Calculated properties

compound  space group  case  method  remark  IP [eV]  experiment
orthorhombic zirconium(IV) sulfide  Pca2$_{1}$, No. 29  (1 0 0) facet, 9.6 Å film  r²SCAN  -  4.46  ZrS2 (P-3m1): ionisation energy 6.9 eV (single crystal, (001) face, photoemission threshold)
SnSSe  P63mc  sheet, 4 layers  MS2  doubtful  6.56  -
SnCrTe$_{3}$  -  nanosheet  GGA-PBE  -  4.75  -
rock-salt magnesia  -  (0 0 1) facet, 12.8 Å film  PW91  -  5.28  MgO (Fm-3m): ionisation energy 6.7 eV (MIES)
Si3GeSn2  Imm2  (100) surface, 8.2 Å film, hydrogen-capped  GGA-PBEsol  -  4.49  -
trigonal In$_{3}$P$_{2}$As  P3m1, No. 156  (11$\bar{2}$0) facet, 6.4 Å film  GGA-PBE  -  5.12  -
orthorhombic HfWO$_{4}$  Pmn2$_{1}$, No. 31  (1 0 0) facet, 4.5 Å film  r²SCAN  -  2.61  -
hexagonal ordered In$_{0.5}$Ga$_{0.5}$Se  P6$_{3}$mc, No. 186  nanosheet, 4 layers  HSE06@PBE  doubtful  5.36  -